DFT results

At the PBE+D3(BJ) level, SnNbS2Se2 [P2/m] (biaxial ε∥ = -2.4%, (100) plane) shows a unit-cell parameter a of 5.880 Å, a b-axis length of 3.495 Å, a c-axis lattice parameter of 6.378 Å, a volumetric mass density of 5.495 g/cm³, an average nearest-neighbour interatomic distance of 2.523 Å and a shortest Sn–neighbor distance in the first coordination shell of 2.583 Å.
At the r2SCAN+D3(BJ) level, CuBiSeCl2 [Cmcm] shows a unit-cell parameter a of 4.101 Å, a b-axis length of 12.71 Å, a c-axis lattice parameter of 8.683 Å, a volumetric mass density of 6.200 g/cm³, an average nearest-neighbour interatomic distance of 2.612 Å and a shortest Cl–neighbor distance in the first coordination shell of 2.811 Å.
According to PBEsol, CuBa2O2Cl [R-3m] (biaxial ε∥ = -1%, (0001) plane) has a unit-cell parameter a of 4.190 Å, a c-axis lattice parameter of 28.41 Å, a volumetric mass density of 4.678 g/cm³, an average nearest-neighbour interatomic distance of 2.285 Å, a shortest Cl–neighbor distance in the first coordination shell of 3.283 Å and a first-shell Cl bond distance (max.) of 3.283 Å. In experiments on unstrained CuBa2O2Cl (R-3m), a = 4.264, c = 28.57 Å (diffraction).
According to PBE+D3(BJ), molybdenum sulfide selenide [C2/m] (biaxial ε∥ = -1%, (100) plane) has a unit-cell parameter a of 25.59 Å, a b-axis length of 3.180 Å, a c-axis lattice parameter of 5.496 Å, a volumetric mass density of 6.269 g/cm³, an average nearest-neighbour interatomic distance of 2.433 Å and a shortest Mo–neighbor distance in the first coordination shell of 2.387 Å.
At the PBE+U level, olivine-type GdNaGeO4 shows a unit-cell parameter a of 11.65 Å, a b-axis length of 6.606 Å and a c-axis lattice parameter of 5.364 Å. Measurements on it find a = 11.549, b = 6.533, c = 5.301 Å (polycrystal, 295 K, powder X-ray diffraction, on the paper's own axes).
At the PBEsol level, AlGaO3 [R-3c] (at 2.5 GPa) shows a unit-cell parameter a of 4.936 Å, a c-axis lattice parameter of 12.95 Å, a volumetric mass density of 5.274 g/cm³, an average nearest-neighbour interatomic distance of 1.839 Å and an average nearest-neighbor distance at the 3-coordinate Ga site of 1.823 Å.
According to PBEsol, PdAuSn8 [C222] (-0.8% uniaxial strain along [010]) has a unit-cell parameter a of 6.484 Å, a b-axis length of 11.42 Å, a c-axis lattice parameter of 6.512 Å, a volumetric mass density of 8.633 g/cm³, an average nearest-neighbour interatomic distance of 2.792 Å and a shortest Au–neighbor distance in the first coordination shell of 2.849 Å.
According to PBE, AlGa2BAs4 [Pm] (at 6 GPa) has a unit-cell parameter a of 5.453 Å, a b-axis length of 3.779 Å, a c-axis lattice parameter of 7.637 Å, a volumetric mass density of 5.032 g/cm³, an average nearest-neighbour interatomic distance of 2.250 Å and a shortest B–neighbor distance in the first coordination shell of 2.074 Å.
According to PBEsol, Al12WNbTa2 [Pmmm] (at 5 GPa) has a unit-cell parameter a of 3.786 Å, a b-axis length of 7.537 Å, a c-axis lattice parameter of 8.355 Å, a volumetric mass density of 6.702 g/cm³, an average nearest-neighbour interatomic distance of 2.666 Å and a shortest W–neighbor distance in the first coordination shell of 2.654 Å.
At the PBE+U level, Mn2FeSO7 [Cm] shows a unit-cell parameter a of 6.523 Å, a b-axis length of 8.712 Å, a c-axis lattice parameter of 5.039 Å and a lattice angle β of the conventional cell of 103.7 deg.
At the PBE level, hafnium silicate [P-3m1] shows a unit-cell parameter a of 5.552 Å, a c-axis lattice parameter of 10.19 Å, a volumetric mass density of 3.304 g/cm³ and an average nearest-neighbour interatomic distance of 1.748 Å. When HfSiO4 (zircon type (hafnon), I41/amd) is measured, the density is 6.97 g/cm³ (synthetic).
At the rVV10 level, β-iron(II) selenide [P4/nmm] (remark: doubtful: the cells may be in different spin or electronic states, so their differences needn't come from the stated change) shows a unit-cell parameter a of 3.692 Å, a c-axis lattice parameter of 5.518 Å, a volumetric mass density of 5.954 g/cm³ and an average nearest-neighbour interatomic distance of 2.323 Å. In the lab, FeSe (P4/nmm) shows a = 3.76, c = 5.482 Å (tetragonal P4/nmm, polycrystal, 70 K, neutron powder diffraction) and a density of 6.78 g/cm³.
According to PBE+U, Cr3PrSr2O8 [P4/mmm] has a unit-cell parameter a of 3.949 Å and a c-axis lattice parameter of 11.80 Å.
At the PBE level, bismuth antimonate [I41/a] (at 2.5 GPa) shows a unit-cell parameter a of 5.364 Å, a c-axis lattice parameter of 11.49 Å, a volumetric mass density of 7.931 g/cm³, an average nearest-neighbour interatomic distance of 2.009 Å, a shortest Bi–neighbor distance in the first coordination shell of 2.417 Å and a first-shell Bi bond distance (max.) of 2.496 Å.
At the r²SCAN level, ordered Zr0.75Ti0.25O2 [P4/mmm] shows a unit-cell parameter a of 3.551 Å, a c-axis lattice parameter of 10.05 Å, a volumetric mass density of 5.891 g/cm³ and an average nearest-neighbour interatomic distance of 2.167 Å.
At the PBE level, AgCu7O4 [R-3m] shows a unit-cell parameter a of 6.142 Å, a c-axis lattice parameter of 15.49 Å, a volumetric mass density of 6.071 g/cm³, an average nearest-neighbour interatomic distance of 1.890 Å, a shortest O–neighbor distance in the first coordination shell of 1.835 Å and a first-shell O bond distance (max.) of 1.905 Å.
According to PBE, Zr3N2O3 [Cmcm] (at 6 GPa) (remark: doubtful) has a unit-cell parameter a of 4.024 Å, a b-axis length of 10.57 Å and a c-axis lattice parameter of 10.56 Å.
According to PBE, NiMnP [Pnma] has a unit-cell parameter a of 5.863 Å, a b-axis length of 3.434 Å and a c-axis lattice parameter of 6.751 Å.
According to PBEsol, ordered InP0.5As0.5 [Pmm2] (biaxial ε∥ = +1.5%, (001) plane) has a unit-cell parameter a of 4.298 Å, a b-axis length of 4.298 Å, a c-axis lattice parameter of 17.62 Å, a volumetric mass density of 5.135 g/cm³, an average nearest-neighbour interatomic distance of 2.593 Å and a shortest P–neighbor distance in the first coordination shell of 2.573 Å.
According to PBE, BiNa3Se3 [P213] has a unit-cell parameter a of 9.040 Å, a volumetric mass density of 4.629 g/cm³, an average nearest-neighbour interatomic distance of 2.866 Å, a shortest Se–neighbor distance in the first coordination shell of 2.730 Å and a first-shell Se bond distance (max.) of 2.730 Å.
At the PBE+U level, Ga3Co2Eu [Cmcm] shows a unit-cell parameter a of 10.06 Å, a b-axis length of 7.715 Å and a c-axis lattice parameter of 5.283 Å. As measured, it has a = 10.126, b = 7.691, c = 5.191 Å (diffraction, on the paper's own axes).
At the PBE+U level, Cr2AgO4 [Fd-3m] shows a unit-cell parameter a of 8.728 Å.
At the PBEsol level, Li2PtGa [F-43m] shows a unit-cell parameter a of 6.015 Å, a volumetric mass density of 8.504 g/cm³, an average nearest-neighbour interatomic distance of 2.605 Å, a shortest Pt–neighbor distance in the first coordination shell of 2.605 Å and a first-shell Pt bond distance (max.) of 2.605 Å. In experiments on Li2PtGa (F-43m), a = 6.069 Å (diffraction).
At the PBE level, Pd2CoTi3Ge3 [Amm2] (ε_[001] = +2%, uniaxial) shows a unit-cell parameter a of 3.690 Å, a b-axis length of 11.43 Å, a c-axis lattice parameter of 6.509 Å, a volumetric mass density of 7.659 g/cm³, an average nearest-neighbour interatomic distance of 2.503 Å and a shortest Ti–neighbor distance in the first coordination shell of 2.636 Å.